When Ba3ZrHf2O9 in P4/mmm (-0.5% biaxial strain in the (001) plane) is calculated with HSE06@PBE, the calculated band-gap energy is 5.26 eV. When B2 RuAl in Pm-3m (+2.4% biaxial strain in the (001) plane) is calculated with DFT-PBEsol, the calculated band-gap energy is 0.00 eV. In the lab, unstrained RuAl (Pm-3m) shows a band gap of 0 eV (metallic, no gap). When Mg4CI4 in I4/mmm, No. 139 is calculated with DFT-PBEsol, the mass density is 4.785 g cm⁻³, the average nearest-neighbor distance is 2.701 angstrom, the lattice parameter a is 5.076 angstrom, the c-axis lattice parameter is 16.61 angstrom and the mean radius of the first coordination shell around the magnesium site is 2.439 angstrom. We ran DFT-PBEsol on MgZnO2 in Pmm2 and found that its lowest Γ-point phonon frequency excluding acoustic modes (imaginary reported as negative) is 112.6 cm^-1 and its orientationally averaged electronic relative permittivity ε_r,∞ is 4.157. We ran DFT-PBE on W3O8 in Cmmm, No. 65 (-1.5% biaxial strain in the (001) plane) and found that its lattice parameter a is 6.445 angstrom, its b is 10.13 angstrom, its c-axis lattice parameter is 3.818 angstrom, its mass density is 9.049 g cm⁻³, its average nearest-neighbor distance is 1.907 angstrom and its minimum first-shell distance around W is 1.882 angstrom. When In2GaAl3P6 in Cm (-1% uniaxial strain along [010]) is calculated with PET-OMat-S (machine-learned potential), the E_strained − E_unstrained is 0.774 meV/atom and the tension-positive uniaxial stress is -1.093 GPa. We ran rev-vdW-DF2 on ScBN2 in Amm2, No. 38 and found that its average DOS within approximately ±0.4 eV of the Fermi level is 0.041 states/eV per atom. We ran MACE-MPA-0 (machine-learned potential) on A-type Y2O3 (+1% biaxial strain in the (11-20) plane) and found that its V/N is 14.0 Å³ per atom. Experiment gives unstrained Y2O3 (Ia-3) a volume of 14.91 Å³/atom (diffraction). We ran SCAN on Li6NAs in P-6m2 (remark: doubtful: it includes the strain energy of another functional's geometry) and found that its formation energy is -0.52 eV atom⁻¹. When HfWCSi in R3m, No. 160 (-3% biaxial strain in the (0001) plane) is calculated with DFT-PBEsol, the strain perpendicular to the (0001) plane is 3.834 %. When Mg3Cu3As4 in P-43m, No. 215 is calculated with PET-OMAD-S (machine-learned potential) (remark: without LO-TO splitting), the highest phonon wavenumber at q = 0 (without LO–TO splitting) is 275 cm^-1. We ran DFT-PBE on In3Al2As2Sb3 in Imm2 (-3% uniaxial strain along [001]) (remark: doubtful: the gap is so narrow that the bands may be crossed or inverted) and found that its calculated band-gap energy is 0.07 eV. When cubic SrTiO3 (-3.6% biaxial strain in the (110) plane) is calculated with rigid-ion Morse (force field), the V/N is 11.5 Å³ per atom. In experiments on unstrained SrTiO3 (Pm-3m), the volume is 11.85 Å³/atom (diffraction). We ran DFT-r2SCAN on ordered HfS0.4Se1.6 in P-3m1, No. 164 (P-3m1 order with 20% unlike pairs) (remark: doubtful: it includes the strain energy of another functional's geometry) and found that its total-energy difference E − E(ordered P3m1) is -0.005 meV/atom. When NaPF6 in R-3, No. 148 is calculated with DFT-PBEsol (remark: doubtful), the ν_H is 0.135. When ordered Mg0.5Zn0.5HfO3 in R3, No. 146 is calculated with DFT (LDA), the calculated band-gap energy is 4.69 eV. When TiSi2O6 in C222, No. 21 is calculated with MS2, the calculated band-gap energy is 4.60 eV. When GeSc4Te7 in P-3m1, No. 164 is calculated with DFT (LDA), the bulk modulus B is 36 GPa. We ran DFT-HSE06 on a sheet of ZrSe2 (on the lattice of PtSe2) and found that its calculated band-gap energy is 0.90 eV. When CuInAg in I4mm is calculated with DFT-PBE (remark: doubtful: it includes the strain energy of another functional's geometry), the formation energy is 0.04 eV atom⁻¹. We ran DFT-PBEsol on InI in Cmcm and found that its calculated band-gap energy is 1.17 eV. When HgZnS2 in P3m1 is calculated with DFT-r2SCAN, the calculated band-gap energy is 0.87 eV. We ran HSE06@PBE on spinel Na2MoO4 (+1% uniaxial strain along [001], other dimensions held) and found that its calculated lowest direct bandgap is 6.342 eV. Measurements on unstrained Na2MoO4 (Fd-3m) find an optical gap of 4.57 eV (absorption edge from [F(R)hv]^2 plot, UV-Vis diffuse reflectance). We ran DFT-PBE on TiNb3Co8 in P-4m2, No. 115 (-1% biaxial strain in the (001) plane) and found that its strain perpendicular to the (001) plane is 0.936 %. We ran DFT-r2SCAN on ordered MnS0.5Se0.5 in P4mm, No. 99 (remark: doubtful: it includes the strain energy of another functional's geometry) and found that its formation energy is -0.96 eV atom⁻¹. When GeHgSTe in P4/mmm is calculated with PET-MAD-S 1.6 (machine-learned potential), the Voigt–Reuss–Hill shear modulus is 30.30 GPa, the Young's modulus E in the Hill approximation is 77.93 GPa, the elastic stiffness coefficient c11 is 113.9 GPa, the elastic stiffness coefficient c12 is 59.68 GPa, the elastic stiffness coefficient c13 is 28.88 GPa and the elastic stiffness coefficient c33 is 94.12 GPa. We ran PET-MAD-S 1.6 (machine-learned potential) on Co4Hf4Si7 in I4/mmm (-2% biaxial strain in the (001) plane) and found that its V/N is 13.2 Å³ per atom. When ordered W0.75Mo0.25S0.5Se1.5 in P3m1, No. 156 (+1.2% uniaxial strain along [11-20]) is calculated with GFN1-xTB (tight binding) (remark: doubtful), the electron effective mass m* is 0.64 m_e. When Pd3Ni in C2/c, No. 15 is calculated with DFT-PBEsol, the net magnetization is 0.48 μB/atom. We ran SCC-DFTB (tight binding) on R8 Si (-0.5% biaxial strain in the (0001) plane) and found that its E_strained − E_unstrained is 0.598 meV/atom and its average in-plane stress (tensile positive) is -1.055 GPa. When MnFeNi6 in P4/mmm is calculated with DFT-PBE, the net magnetization is 1.20 μB/atom. We ran MACE-MPA-0 (machine-learned potential) on ordered IrNiGe0.75Si1.25 in Pm, No. 6 and found that its formation energy is -0.49 eV atom⁻¹.